{"formula": "Ge5SiN8", "sg": "I-4", "case": "-1.2% biaxial strain in the (001) plane", "xc": "GGA-PBEsol", "calculated bandgap [eV]": 2.4}
{"formula": "Sc₂Ge₂Te₅", "sg": "P3̄m1", "xc": "DFT-LDA", "calculated bandgap [eV]": 0.6}
{"formula": "ordered Ba₀.₅Ca₀.₅Sb₂", "sg": "Pm", "case": "-3% biaxial strain in the (100) plane, other dimensions held", "xc": "PW91", "calculated bandgap [eV]": 0.0}
{"formula": "2H-aluminium phosphide", "case": "-1% uniaxial strain along [1-100]", "xc": "PBE0", "calculated bandgap [eV]": 3.3, "lab value": "unstrained AlP (F-43m): band gap 2.43 eV"}
{"formula": "ZnSiS3", "sg": "Cc", "case": "+3% uniaxial strain along [001]", "xc": "GGA-PBEsol", "calculated bandgap [eV]": 2.4}
{"formula": "ordered WSe₀.₂₅Te₁.₇₅", "sg": "P3m1", "case": "+1% biaxial strain in the (0001) plane", "xc": "r2SCAN+rVV10", "calculated bandgap [eV]": 0.5}
{"formula": "M'-YTaO4", "sg": "P2/c", "case": "at 15 GPa", "xc": "HSE06@PBE", "calculated bandgap [eV]": 5.9, "lab value": "YTaO4 (P2/c): optical gap 5.1 eV (at an unstated temperature, from absorption and luminescence, on a powder)"}
{"formula": "B2 ruthenium monosilicide", "case": "-2% biaxial strain in the (001) plane", "xc": "optB88-vdW", "calculated bandgap [eV]": 0.0, "lab value": "unstrained RuSi (P213): band gap 0.26 eV (electrical transport)"}
{"formula": "hafnium zirconium titanium oxide (HfZrTi₂O₈)", "sg": "I4̄m2", "xc": "GGA-PBE", "calculated bandgap [eV]": 3.4}
{"formula": "strontium hafnium niobium oxide (Sr₂HfNbO₆)", "sg": "Pmmm", "xc": "GGA-PBEsol", "calculated bandgap [eV]": 0.0}
{"formula": "indium scandium aluminum oxide (InScAl₂O₆)", "sg": "Imm2", "xc": "mBJ", "calculated bandgap [eV]": 4.3}
{"formula": "TiO", "sg": "P42/mmc", "case": "at 10 GPa", "xc": "GGA-PBEsol", "calculated bandgap [eV]": 0.0}
{"formula": "TaC (tantalum monocarbide)", "sg": "P6₃/mmc", "xc": "SCAN", "calculated bandgap [eV]": 0.0}
{"formula": "Bi₂Na₂S₃Se", "sg": "Imm2", "case": "+1.6% uniaxial strain along [001], other dimensions held", "xc": "mBJ", "remark": "doubtful: the k-points may have missed a band edge, or a crossing of bands", "calculated bandgap [eV]": 1.2}
{"formula": "CuSbS₂ (copper antimony disulfide)", "sg": "C2/m", "xc": "GGA-PBEsol", "calculated bandgap [eV]": 0.0, "lab value": "CuSbS2 (Pnma): band gap 1.5 eV (direct, p-type)"}
{"formula": "intermetallic Ba₁₀InAl₁₀Bi", "sg": "Pmm2", "case": "+2.4% biaxial strain in the (001) plane", "xc": "r²SCAN", "calculated bandgap [eV]": 0.0}
{"formula": "BaSrTi2O6", "sg": "Imm2", "xc": "r2SCANh", "calculated bandgap [eV]": 3.2, "lab value": "Ba0.5Sr0.5TiO3 (alloy, Pm-3m): optical gap 3.05 eV (film, spin-coated at 5500 rpm on Si(100), annealed 850 C, reflectance Tauc plot)"}
{"formula": "ordered Mg₀.₅Cd₀.₅Te", "sg": "R3m", "case": "-1% biaxial strain in the (0001) plane", "xc": "GGA-PBE", "calculated bandgap [eV]": 1.4}
{"formula": "sodium lanthanum hafnium oxide (NaLaHf₂O₆)", "sg": "P4/mmm", "xc": "HSE", "calculated bandgap [eV]": 5.1}
{"formula": "Sr₂SeSO₆", "sg": "Pm", "xc": "HSE06@PBE", "calculated bandgap [eV]": 5.2}
{"formula": "ordered Ge₀.₂₅Si₀.₇₅O₂", "sg": "C2/m", "case": "at 6 GPa", "xc": "HSE06@PBE", "calculated bandgap [eV]": 6.2}
{"formula": "MgSnN₂ (magnesium tin nitride)", "sg": "P3m1", "xc": "HSE", "calculated bandgap [eV]": 0.6, "lab value": "MgSnN2 (alloy, Fm-3m): band gap 2.3 eV"}
{"formula": "tin zirconium titanium oxide (Sn₂ZrTiO₆)", "sg": "P4mm", "case": "at 2 GPa", "xc": "HSE", "remark": "doubtful: the step to a band edge, which was taken from another method's bands, may not hold here", "calculated bandgap [eV]": 2.8}
{"formula": "AlInB₂Sb₄", "sg": "Cm", "case": "-1% biaxial strain in the (001) plane", "xc": "TPSS", "calculated bandgap [eV]": 0.0}
{"formula": "Heusler LiAg2Sn", "sg": "Fm-3m", "xc": "PBEsol+SOC", "calculated bandgap [eV]": 0.0}
{"formula": "TaWMo2S8", "sg": "P-6m2", "xc": "r²SCAN", "calculated bandgap [eV]": 0.0}
{"formula": "intermetallic RuCu₂Al₆", "sg": "Fmmm", "xc": "r²SCAN", "calculated bandgap [eV]": 0.0}
{"formula": "CaFCl", "sg": "F-43m", "case": "on the lattice of PbFCl", "xc": "GGA-PBEsol", "calculated bandgap [eV]": 5.3}
{"formula": "gallium indium nitride (Ga₂InN₃)", "sg": "P3m1", "xc": "HSE", "calculated bandgap [eV]": 1.6}
{"formula": "IrAgCu4", "sg": "Pm", "xc": "GGA-PBEsol", "calculated bandgap [eV]": 0.0}
{"formula": "MnNBr", "sg": "P6̄m2", "case": "at 4 GPa", "xc": "DFT-LDA", "remark": "not the ground state", "calculated bandgap [eV]": 0.0}
{"formula": "TaPV₂O₁₀", "sg": "P4", "xc": "GGA-PBEsol", "calculated bandgap [eV]": 1.2}